{"compound": "palmierite-type V₂Ba₃O₈", "method": "vdW-DF3-opt2", "volume [Å³ per atom]": 15.7, "observed": "volume 15.88 Å³/atom (diffraction)"}
{"compound": "orthorhombic LiClO₄", "space_group": "Pnma", "method": "r2SCAN+D4", "volume [Å³ per atom]": 11.6, "observed": "volume 11.91 Å³/atom (173 K, diffraction)"}
{"compound": "B2 AlRh", "method": "DFT-PBE", "volume [Å³ per atom]": 13.5}
{"compound": "monoclinic Tl₂Te₃", "space_group": "Cc", "method": "PBE+D3", "remark": "D3 may have made this false", "volume [Å³ per atom]": 35.8, "observed": "volume 32.91 Å³/atom (diffraction)"}
{"compound": "B1 FeO", "method": "PBE+U", "volume [Å³ per atom]": 10.5, "observed": "volume 10.12 Å³/atom (298 K, diffraction)"}
{"compound": "orthorhombic Re₃B", "space_group": "Cmcm", "method": "vdW-DF-cx", "volume [Å³ per atom]": 12.3, "observed": "volume 12.21 Å³/atom (diffraction)"}
{"compound": "trigonal FeBr₂", "space_group": "P3̄m1", "method": "r2SCANh", "volume [Å³ per atom]": 26.7, "observed": "volume 25.63 Å³/atom (293 K, diffraction)"}
{"compound": "orthorhombic PbBr₂", "method": "DFT (r2SCAN)", "volume [Å³ per atom]": 31.5, "observed": "volume 30.32 Å³/atom (diffraction)"}
{"compound": "orthorhombic CrCs₂O₄", "space_group": "Pnma", "method": "DFT (r2SCAN)", "volume [Å³ per atom]": 21.4, "observed": "volume 20.71 Å³/atom (diffraction)"}
{"compound": "Heusler AlVMn₂", "method": "rev-vdW-DF2", "volume [Å³ per atom]": 12.0}
{"compound": "monoclinic Mo₄Y₂O₁₅", "space_group": "P2₁/c", "method": "DFT (r2SCAN)", "volume [Å³ per atom]": 15.9, "observed": "volume 15.79 Å³/atom (293 K, diffraction)"}
{"compound": "cubic Cu₃Ba₄Ge₂₀", "space_group": "Pm3̄n", "method": "PBE0", "volume [Å³ per atom]": 22.7, "observed": "volume 22.53 Å³/atom (diffraction)"}
{"compound": "D03 AlFe₃", "method": "hybrid DFT (HSE06)", "volume [Å³ per atom]": 12.9}
{"compound": "body-centered cubic Ba", "method": "BEEF-vdW", "volume [Å³ per atom]": 62.4, "observed": "volume 62.50 Å³/atom (5 K, diffraction)"}
{"compound": "alpha-Ta₂SrO₆", "method": "r2SCANh", "volume [Å³ per atom]": 13.1, "observed": "volume 13.12 Å³/atom (diffraction)"}
{"compound": "tetragonal Pb₂CsBr₅", "method": "HSEsol", "volume [Å³ per atom]": 33.8}